{"compound": "B1 lead sulfide", "method": "PET-OMAD-S (machine-learned potential)", "mean atomic volume [Å3/atom]": 25.7, "measured": "volume 25.86 Å³/atom (120 K, diffraction)"}
{"compound": "(001)-oriented MnP-type zirconium monotelluride surface", "system": "14.1 Å film", "method": "GGA-PBE", "density of states within about 0.2 eV of the Fermi energy [states/eV per atom]": 0.810}
{"compound": "titanium disilicide", "system": "(001) thin film, about 11 Å thick, with Zr for the outermost Ti", "method": "r²SCAN", "density of states within about 0.2 eV of the Fermi energy [states/eV per atom]": 0.428}
{"compound": "Al1 As3 Ga1 In2 Sb1", "space_group": "Pm", "method": "LDA", "density [g/cc]": 5.319, "mean distance to the closest neighbouring atom [Å]": 2.523, "lattice parameter a [Å]": 7.292, "unit cell dimension b [Å]": 4.186, "c [Å]": 7.301, "conventional unit cell angle β [degrees]": 109.5}
{"compound": "W3S5Se", "system": "neutral W vacancy (next to 4 S and 2 Se) in a sheet, 27-atom cell", "method": "GGA-PBE", "remark": "doubtful: the moment doesn't fit the electron count, so bands are partly filled on this k-mesh", "net magnetic moment of the simulation cell (spin only) [Bohr magnetons]": 1.556, "maximum local spin moment [Bohr magnetons]": 0.178}
{"compound": "Si5C", "space_group": "I-4m2", "system": "(100) surface, 3.6 Å film, hydrogen-capped", "method": "r²SCAN+rVV10", "EA [eV]": 3.33}
{"compound": "Ge2SiN4", "space_group": "P21/m", "system": "(010) surface, 4.6 Å film", "method": "GGA-PBEsol", "calculated smallest valence-to-conduction band gap at the same k-point [eV]": 0.570}
{"compound": "NbMn", "space_group": "R-3m", "system": "(10-10) surface, 6.0 Å film", "method": "PET-OMat-S (machine-learned potential)", "surface energy [J m⁻²]": 1.83}